Computed values

Formula	Symmetry	Case	Theory	Remark	Result	expt.
GeSi3	#42	(100) surface plane, 11.7 Å film, hydrogen-capped	DFT-PBE	-	electron affinity 3.73 eV	-
1T-PtSe2	#164	isolated sheet, 1 layer	PBE+D3(BJ)	-	electron affinity 4.30 eV	-
WZ AlAs	-	neutral arsenic interstitial (As(i)), 36-atom cell	DFT-PBEsol	-	largest shift of a host atom 1.403 Å	-
In6PN5	#157	(10-10) surface plane, 16.4 Å film	DFT (LDA)	doubtful: it includes the strain energy of another functional's geometry	surface energy 1.43 J/m2	-
Ni3N	#182	(11-20) surface plane, 11.5 Å film	DFT-PBE	-	mean distance to the nearest neighbour 1.859 Å; distance between the film's outermost nuclei 10.43 Å; shortest distance between two atoms 1.793 Å	-
CaCuP	#194	-	DFT-r2SCAN	-	lattice constant a 4.010 Å; lattice constant c 7.894 Å	a = 4.055 Å (X-ray diffraction)
NiPtSi	P31m	In substituting for Si (next to 6 Ni and 3 Pt), 1 in 9	r²SCAN+rVV10	-	density of states within about 0.4 eV of the Fermi level 0.352 states/eV per atom	-
CdO	#216	(110) surface plane, 3.6 Å film	DFT-PBEsol	-	mean distance to the nearest neighbour 2.073 Å; distance between the film's outermost nuclei 1.878 Å; shortest distance between two atoms 2.073 Å	-
CrPd3Co2O6	C2/m	(010) surface, 4.3 Å film	DFT-PBEsol	-	surface energy 1.57 J/m2	-
InGaAl2P4	R3m	neutral P-on-Ga antisite, 32-atom cell, from the pure elements	revPBE+D3(BJ)	doubtful: it includes the strain energy of another functional's geometry	formation energy 2.46 eV	-
CuSnS2	#99	isolated sheet, 2 layers	DFT (LDA)	-	calculated band gap 0.00 eV	-
Cu2Zn	#12	(100) surface plane, 15.7 Å film	DFT (LDA)	-	work function 4.51 eV	-
GaTe	R3m	sheet, 2 layers	optB88-vdW	-	calculated band gap 0.88 eV	GaTe (C2/m): band gap 1.67 eV (nanostructure, 4 layers, room-temperature photoluminescence peak)
Mg6P3BrCl2	#155	-	revPBE	-	mean electron effective mass 0.30 m_e	-
Pb2SnSe3	I4/mmm	(100) surface, 4.3 Å film	DFT (LDA)	-	electron affinity 3.78 eV	-
polar orthorhombic HfO2	#29	neutral hafnium monovacancy (V(Hf)), 24-atom cell	DFT-PBEsol	-	net spin moment of the cell 4.001 μB; largest spin moment on one atom 0.706 μB	-